| Formula | Space group | Case | measured | Method | Remark | Volume [Å³ per atom] |
|---|---|---|---|---|---|---|
| In4GaAs3Sb2 | Cm | -0.8% biaxial strain in the (010) plane | - | PET-OMAD-S+D3(BJ) (machine-learned potential) | - | 28.1 |
| SrAl2Te4 | I422 | - | - | PET-OMat-S (machine-learned potential) | - | 34.2 |
| K<sub>2</sub>CaZrO<sub>4</sub> | No. 216 | - | - | MACE-MPA-0 (machine-learned potential) | - | 27.3 |
| NdNiGe | No. 62 | - | - | DFT-PBE | - | 19.2 |
| HfNbC<sub>2</sub> | No. 123 | +4.5% biaxial strain in the (001) plane | - | PET-OMat-S (machine-learned potential) | - | 12.8 |
| InGaPSb | R3m | - | - | PBE+D3(BJ) | - | 27.3 |
| Pb2SeTe | P3m1 | - | - | DFT-PBE | - | 40.9 |
| niobium carbide | No. 156 | - | NbC (Fm-3m): volume = 11.16 Å³/atom (diffraction) | DFT-PBE | - | 13.7 |
| In<sub>3</sub>AlGaN<sub>2</sub>P<sub>3</sub> | No. 8 | - | - | SevenNet-l3i5 (machine-learned potential) | - | 19.0 |
| tetradymite-type Sb<sub>2</sub>SeTe<sub>2</sub> | - | - | volume = 30.32 Å³/atom (302 K, diffraction) | r²SCAN+D3(BJ) | - | 30.8 |
| Sr2ScNbO6 | Amm2 | - | - | MACE-MPA-0 (machine-learned potential) | - | 14.0 |
| In<sub>2</sub>Al<sub>2</sub>NSb<sub>3</sub> | No. 160 | - | - | DFT (LDA) | - | 26.0 |
| ordered Zr<sub>0.25</sub>Ti<sub>0.75</sub>O<sub>2</sub> | No. 71 | -1% biaxial strain in the (001) plane | - | DFT (r2SCAN) | - | 10.9 |
| zinc-blende indium phosphide | - | - | volume = 25.27 Å³/atom (diffraction) | PET-MAD-S 1.6+D3(BJ) (machine-learned potential) | - | 25.4 |
| ordered Zn<sub>0.5</sub>Hg<sub>0.5</sub>Se<sub>0.75</sub>Te<sub>0.25</sub> | No. 6 | +2.4% uniaxial strain along [100] | - | DFT (LDA) | - | 26.7 |
| Fe<sub>2</sub>CoPd<sub>3</sub>Ni<sub>2</sub> | No. 47 | - | - | EAM (force field) | - | 12.8 |
| TiSiC2 | P63mc | - | - | rev-vdW-DF2 | - | 11.7 |
| bismuth scandate | No. 160 | - | BiScO3 (C2): volume = 13.73 Å³/atom (diffraction) | DFT (LDA) | - | 13.8 |
| CsCl-type ruthenium monosilicide | - | - | - | DFT-PBE | - | 12.7 |
| Ti<sub>2</sub>CO<sub>2</sub> | No. 119 | at 8 GPa | - | DFT-PBE | - | 11.8 |
| Ni | Fm-3m | - | volume = 10.94 Å³/atom (293 K, diffraction) | revPBE | - | 11.1 |
| Hg2SSe | R-3m | - | - | MACE-MPA-0 (machine-learned potential) | - | 23.3 |
| Fe<sub>4</sub>O<sub>3</sub>S<sub>3</sub> | No. 155 | at 5 GPa | - | PET-OMat-S (machine-learned potential) | not the ground state | 13.7 |
| Li<sub>2</sub>NbSe<sub>2</sub> | No. 115 | P-4m2 order with 33% unlike pairs | - | DFT (r2SCAN) | - | 20.4 |
| WRuN<sub>2</sub> | No. 9 | - | - | DFT-PBEsol | - | 10.4 |
| Ti2YAl3O9 | Cmmm | - | - | DFT-PBE | - | 10.0 |
| FeCo9 | Amm2 | - | - | EAM (force field) | - | 11.2 |
| K4SnO4 | P-1 | - | volume = 19.83 Å³/atom (diffraction) | MACE-MPA-0 (machine-learned potential) | - | 21.2 |
| ordered Ga<sub>0.5</sub>Al<sub>0.5</sub>Sb | No. 115 | - | - | DFT-PBEsol | - | 28.8 |
| TaMoW<sub>2</sub>CN<sub>3</sub> | No. 156 | - | - | DFT-PBE | - | 10.5 |
| rhombohedral Ba<sub>2</sub>BiTaO<sub>6</sub> | - | +1.5% biaxial strain in the (10-10) plane | - | CHGNet 0.3.0 (machine-learned potential) | - | 16.4 |
| TaW2Co8Ni | Pmm2 | - | - | MACE-MPA-0 (machine-learned potential) | - | 11.8 |